Calculated properties

formula  space group  experiment  functional  n  Δn
calcite-type InBO3  R-3c  refractive index 1.8488 (in the basal plane, minimum-deviation prism)  r2SCAN, of the electrons alone, at long wavelengths  1.850  0.109
Ba₄PtS₃  P4/mmm  -  r2SCAN, of the electrons alone, at long wavelengths  2.367  0.127
CuCl  Fm-3m  CuCl (nantokite, F-43m): refractive index 1.97  r2SCAN, of the electrons alone, at long wavelengths  2.424  0.000
Ca(N₃)₂  Fddd  -  r2SCAN, of the electrons alone, at long wavelengths  1.734  0.388
KTaSe₂  P6₃/mmc  -  r2SCAN, of the electrons alone  3.271  1.169
Tl₂Ba₃N₄  Pnna  -  r2SCAN, of the electrons alone, at long wavelengths  2.803  0.412
Rb₃TlF₆  P2₁/c  -  r2SCAN, of the electrons alone, at long wavelengths  1.458  0.007
Au₂O₃  Fdd2  -  r2SCAN, of the electrons alone, at long wavelengths  2.819  0.720
cubic perovskite CsCaF₃  -  -  r2SCAN, of the electrons alone, at long wavelengths  1.510  0.000
kappa-Al₂O₃  -  Al2O3 (corundum, R-3c): size of the birefringence 0.008 (single crystal, visible); Al2O3 (sapphire, R-3c): refractive index 1.755 (single crystal, at 1010 nm, slightly birefringent)  PBEsol, of the electrons alone, at long wavelengths  1.805  0.011
MoTeO6  P-1  -  r2SCAN, of the electrons alone, at long wavelengths  2.337  0.197
HgV₂O₆  C2/m  -  r2SCAN, of the electrons alone, at long wavelengths  2.233  0.236
MgSnP₂  P4̄m2  -  r2SCAN, of the electrons alone  2.904  0.128
Hf₂N₂S  Immm  -  r2SCAN, of the electrons alone, at long wavelengths  2.662  0.435
Nd₂Ti₂O₇  P2₁  -  PBEsol, of the electrons alone, at long wavelengths  2.366  0.115
KSc₂F₇  Cmmm  -  r2SCAN, of the electrons alone, at long wavelengths  1.514  0.032
CaMgP₂O₇  C2  -  r2SCAN, of the electrons alone, at long wavelengths  1.636  0.028
Na₂Li₄Br₃Cl₃  P1  -  r2SCAN, of the electrons alone, at long wavelengths  1.559  0.019
Sr₂PdTiO₆  C2/m  -  r2SCAN, of the electrons alone, at long wavelengths  2.787  0.025
NbP₃O₁₀  P1̄  -  r2SCAN, of the electrons alone, at long wavelengths  1.620  0.073
ZrV₂O₆Cl₂  P3̄m1  -  r2SCAN, of the electrons alone, at long wavelengths  1.969  0.044
Na₂TlBi  Fm3̄m  -  r2SCAN, of the electrons alone  6.382  0.000
NaMgSeCl  Pmc21  -  r2SCAN, of the electrons alone, at long wavelengths  1.735  0.117
Be₂VO₃F₃  C2  -  r2SCAN, of the electrons alone, at long wavelengths  1.628  0.138